V₂NSb (space group #194) was studied in LDA, where its average volume per atom equals 12.7 Å³ per atom.

Within SOGGA, MoPt₂Ni (space group #123) is found to have an average volume per atom of 13.8 Å³ per atom.

ordered Hf₀.₅Zr₀.₅TaGe (space group #107) (under uniaxial strain of +0.5% in the [110] direction) was studied in HSE06, where its average volume per atom equals 18.5 Å³ per atom.

L12 TiPt3 (space group Pm-3m) was studied in EAM (force field), where its average volume per atom equals 15.5 Å³ per atom. As measured, TiPt3 (Pm-3m) has a volume of 14.80 Å³/atom (diffraction).

ordered BaHf₀.₅Zr₀.₅O₃ (space group #225) ((001) plane strained biaxially by -1%) was studied in HSE06, where its average volume per atom equals 14.3 Å³ per atom.

Within r2SCAN, Mo₂WAl (space group #123) is found to have an average volume per atom of 15.5 Å³ per atom.

Within PET-OMat-S (machine-learned potential), GaAl2N3 (space group I-4m2) (+2.4% uniaxial strain along [100]) is found to have an average volume per atom of 11.1 Å³ per atom.

Within LDA, In₂CCl₂ (space group #164) is found to have an average volume per atom of 18.5 Å³ per atom.

Within HSE06, GaTaO4 (space group Cmmm) is found to have an average volume per atom of 10.9 Å³ per atom.

Within rVV10, CaFCl (space group #166) is found to have an average volume per atom of 20.4 Å³ per atom. Measurements on CaFCl (P4/nmm) find a volume of 17.23 Å³/atom (diffraction).

Within PBEsol, ZrGeO4 (space group I41/a) is found to have an average volume per atom of 10.4 Å³ per atom. When it is measured, the volume is 10.41 Å³/atom (diffraction).

Within MS-B86bl, SrCa2LaRu (space group P4/mmm) is found to have an average volume per atom of 37.5 Å³ per atom.

Ta4WMoCu2 (space group Amm2) was studied in PBEsol, where its average volume per atom equals 15.6 Å³ per atom.

ordered Mg₀.₄Zn₀.₂Cd₀.₄O (space group #44) was studied in PBEsol, where its average volume per atom equals 13.4 Å³ per atom.

Within LDA, AgInSnSe₄ (space group #82) is found to have an average volume per atom of 26.2 Å³ per atom.

CaSb₂SnO₆ (space group #146) was studied in LDA, where its average volume per atom equals 14.9 Å³ per atom.

Within HSE12s, Rh2CuAl9 (space group P-3m1) is found to have an average volume per atom of 14.5 Å³ per atom.

ordered Si₀.₅Ge₀.₅ (space group #187) (at 1.5 GPa) was studied in PET-OMat-S (machine-learned potential), where its average volume per atom equals 21.5 Å³ per atom.

Within PET-OMat-S (machine-learned potential), β-molybdenum monoboride is found to have an average volume per atom of 10.4 Å³ per atom. Experimentally, MoB (I41/amd) has a volume of 10.23 Å³/atom (diffraction).

Within optPBE-vdW, ordered Zn₀.₂Hg₀.₈Se (space group #119) is found to have an average volume per atom of 29.7 Å³ per atom.

zinc tin trioxide (ZnSnO₃) (space group #155) was studied in PET-OMAD-S (machine-learned potential), where its average volume per atom equals 11.4 Å³ per atom.

Within MACE-MPA-0 (machine-learned potential), B₃N₂P (space group #156) is found to have an average volume per atom of 7.7 Å³ per atom.

Within WC, Mg₂CdSe₂Te (space group #36) is found to have an average volume per atom of 29.3 Å³ per atom.

Within PET-OMat-S+D3(BJ) (machine-learned potential), red copper oxide (Cu₂O) (space group #224) is found to have an average volume per atom of 12.7 Å³ per atom. When Cu2O (Pn-3m) is measured, the volume is 12.96 Å³/atom (diffraction).

perovskite yttrium orthoscandate was studied in BLYP, where its average volume per atom equals 12.9 Å³ per atom.

Within PET-OMat-S (machine-learned potential), AgCuZn₂ (space group #119) is found to have an average volume per atom of 14.6 Å³ per atom.

Within r2SCAN, NbAl (space group P21/m) is found to have an average volume per atom of 16.7 Å³ per atom.

Within SevenNet-0 (machine-learned potential), TiTe3 (space group P4/mmm) is found to have an average volume per atom of 28.4 Å³ per atom.

CaLa2SbN (space group P4/mmm) was studied in PBEsol, where its average volume per atom equals 24.3 Å³ per atom.

Within HISS, Cu2Sc2SeSTe2 (space group C2) is found to have an average volume per atom of 22.2 Å³ per atom.

Within HSE06, Mg2Pd3Sb (space group C2/m) is found to have an average volume per atom of 16.6 Å³ per atom.

Y₂Sc₂AlN₅ (space group #166) was studied in HSE06, where its average volume per atom equals 11.9 Å³ per atom.